At the GGA-PBE level, orthorhombic ZrTaSi4 (F222, no. 22) shows a DOS within ~0.2 eV of EF of 0.213 states/eV per atom.
At the DFT-LDA level, hexagonal MnCoSi (P63/mmc, no. 194) shows a V/N of 10.6 A^3/atom. Experimentally, MnCoSi (Pnma) has a volume of 12.27 Å³/atom (diffraction).
At the PET-MAD-S 1.6+D3(BJ) (machine-learned potential) level, trigonal Ga3PAs2 (P3m1, no. 156) (P3m1 order with 17% unlike pairs) shows a V/N of 21.6 A^3/atom.
According to GGA-PBEsol, cubic AlGa3P4 (P-43m, no. 215) has a V/N of 20.2 A^3/atom.
At the PBE+D3(BJ) level, hexagonal GaS (P63mc, no. 186) (on the lattice of GaSe) shows an electron effective mass of 0.18 m0.
At the GGA-PBE level, rhombohedral GaAlPSb (R3m, no. 160) shows a single-crystal elastic constant C13 of 28.26 GPa, a single-crystal elastic constant C33 of 124.8 GPa and a single-crystal elastic constant C44 of 31.00 GPa.
At the GGA-PBE level, rhombohedral AgCu3OS (R3m, no. 160) (remark: doubtful) shows a ⟨ε∞⟩ of 8.519 and a n_avg (long-wavelength limit, mean over directions) of 2.919.
According to r²SCAN+rVV10, Mo4S3Te5 (Cm) (-3.6% uniaxial strain along [010], other dimensions held) has an electron effective mass of 0.56 m0.